{"compound": "alpha-Al", "system": "biaxially strained by +2% in the (001) plane, cell otherwise fixed", "method": "r2SCAN meta-GGA", "remark": "doubtful", "strain energy Es [meV per atom]": 9.021}
{"compound": "In3Al2Sb5", "space_group": "C2", "system": "using the Ga3Al2Sb5 cell parameters", "method": "PBE+D3(BJ)", "effective mass of electrons [mₑ]": 0.27}
{"compound": "KScZr2O6", "space_group": "Amm2", "method": "DFT (PBE)", "average volume per atom [A^3/atom]": 14.4}
{"compound": "CsK3Cr2F12", "space_group": "P-4m2", "method": "r2SCAN meta-GGA", "total magnetic moment per atom [μ_B/atom]": 0.22}
{"compound": "antiperovskite Sc3TlC", "method": "PET-OMat-S (machine-learned potential)", "isotropic aggregate VP [km s⁻¹]": 5.716, "S-wave velocity of the polycrystalline material [km s⁻¹]": 3.615, "elastic Debye temperature θD [K]": 444.4}
{"compound": "Y4BiAsO4", "space_group": "C2/m", "method": "MACE-MPA-0 (machine-learned potential)", "remark": "without LO-TO splitting", "ω_max(Γ) [cm⁻¹]": 528}
{"compound": "IrRhPt6", "space_group": "P-6m2", "system": "biaxially strained by -1.2% in the (0001) plane", "method": "r2SCAN meta-GGA", "density of electronic states g(E) within roughly 0.2 eV on either side of the Fermi level [states/eV per atom]": 1.600, "strain energy Es [meV per atom]": 6.360, "half-trace of the in-plane stress tensor (compression negative) [GPa]": -6.319}
{"compound": "Pt2Si", "space_group": "I4/mmm", "system": "biaxially strained by +0.8% in the (110) plane", "method": "DFT (PBE)", "calculated band gap [eV]": 0.00}
{"compound": "WRuSi", "space_group": "P-62m", "method": "r2SCAN+rVV10", "remark": "doubtful: it includes the strain energy of another functional's geometry", "formation energy [eV/atom]": -0.21}
{"compound": "Ta3NbO10", "space_group": "Pmm2", "system": "biaxially strained by +2% in the (100) plane, cell otherwise fixed", "method": "DFT (PBEsol)", "calculated band gap [eV]": 1.60}
{"compound": "HfSe2", "system": "sheet", "method": "r2SCAN meta-GGA", "ionization potential [eV]": 5.78}
{"compound": "MgZn3O4", "space_group": "Amm2", "system": "+2% uniaxial strain along [100]", "method": "PET-OMAD-S (machine-learned potential)", "strain energy Es [meV per atom]": 1.845, "uniaxial tensile stress (negative in compression) [GPa]": 2.414}
{"compound": "Pt3Ni3GeSi2", "space_group": "Pm", "method": "DFT-LDA", "density of electronic states g(E) within roughly 0.2 eV on either side of the Fermi level [states/eV per atom]": 0.248}
{"compound": "anatase TiO2", "space_group": "I4_1/amd", "system": "biaxially strained by +3% in the (001) plane, cell otherwise fixed", "method": "r2SCAN meta-GGA", "strain energy Es [meV per atom]": 30.22, "half-trace of the in-plane stress tensor (compression negative) [GPa]": 13.04}
{"compound": "CuAl", "space_group": "Pm-3m", "method": "SevenNet-0 (machine-learned potential)", "elastic tensor component C11 [GPa]": 56.44, "elastic tensor component C12 [GPa]": 109.8, "elastic tensor component C44 [GPa]": 22.50}
{"compound": "Bi4Se3S3", "system": "two-dimensional crystal", "method": "RPBE", "remark": "doubtful", "EA [eV]": 3.83}
{"compound": "Ta3Nb5N8", "space_group": "P3m1", "system": "-1.6% biaxial strain in the (0001) plane", "method": "r2SCAN meta-GGA", "density of electronic states g(E) within roughly 0.4 eV on either side of the Fermi level [states/eV per atom]": 0.070, "strain energy Es [meV per atom]": 14.60, "half-trace of the in-plane stress tensor (compression negative) [GPa]": -13.52}
{"compound": "InAl3As4", "space_group": "P-43m", "system": "+1.5% axial strain in the [001] direction", "method": "DFT (PBE)", "effective mass of electrons [mₑ]": 0.08}
{"compound": "AgInSn2", "space_group": "P-6m2", "system": "-3% axial strain in the [11-20] direction", "method": "DFT-LDA", "calculated band gap [eV]": 0.00}
{"compound": "ZrGeTe4", "space_group": "Cmc2_1", "method": "rev-vdW-DF2", "formation energy [eV/atom]": -0.52}
{"compound": "NaBiSSe", "space_group": "R3m", "method": "revPBE+D3(BJ)", "remark": "doubtful: it includes the strain energy of another functional's geometry", "formation energy [eV/atom]": -0.86}
{"compound": "NaLa4VO8", "space_group": "Cmmm", "method": "PBE+U", "formation energy [eV/atom]": -3.29}
{"compound": "GeC", "space_group": "P3m1", "system": "biaxially strained by -4.5% in the (0001) plane", "method": "GFN1-xTB (tight binding)", "directional harmonic mean hole mass ⟨1/mh*⟩⁻¹ [mₑ]": 0.655, "strain energy Es [meV per atom]": 66.26, "half-trace of the in-plane stress tensor (compression negative) [GPa]": -20.41}
{"compound": "YGaN2", "space_group": "R-3m", "method": "DFT (PBEsol)", "directional harmonic mean hole mass ⟨1/mh*⟩⁻¹ [mₑ]": 0.681}
{"compound": "rhombohedral GeSe", "method": "rSCAN", "remark": "doubtful: it relaxed to a cell whose proportions differ from the given one's by over 8%", "average volume per atom [A^3/atom]": 23.8, "observed": "GeSe (Pnma): volume 22.91 Å³/atom (diffraction)"}
{"compound": "InAlSb2", "space_group": "R3m", "system": "[11-20], [0001] shear strain component = +6.75%", "method": "PET-OMat-S (machine-learned potential)", "strain energy Es [meV per atom]": 9.230, "τ [GPa]": 1.325}
{"compound": "Hg6SSe2Te3", "space_group": "P3m1", "method": "B3LYP", "remark": "doubtful: the k-mesh, or the interpolation on it, may be too coarse", "calculated minimum direct band gap [eV]": 0.444}
{"compound": "Ag3Zn3Sn2", "space_group": "Pmm2", "method": "DFT (PBEsol)", "calculated band gap [eV]": 0.00}
{"compound": "elpasolite Cs2LiYCl6", "system": "biaxially strained by +0.5% in the (110) plane", "method": "DFT (PBE)", "strain energy Es [meV per atom]": 0.123, "half-trace of the in-plane stress tensor (compression negative) [GPa]": 0.182}
{"compound": "Zr3Si3N8", "space_group": "R3", "method": "DFT (PBE)", "ρ [g/cm3]": 4.634, "mean nearest-neighbor separation [Å]": 1.814, "a [Å]": 9.299, "c lattice constant [Å]": 6.746, "⟨dNN⟩ (Si site, 4-fold coordination) [Å]": 1.785}
{"compound": "MnAuNiIn", "space_group": "P4/nmm", "method": "PET-OMat-S (machine-learned potential)", "average volume per atom [A^3/atom]": 16.2}
{"compound": "Fe6SnAs", "space_group": "P-6m2", "method": "revPBE", "density of electronic states g(E) within roughly 0.2 eV on either side of the Fermi level [states/eV per atom]": 0.594, "spin polarization P close to the Fermi level [%]": -11.14, "maximum site-projected spin moment [μ_B]": 2.427}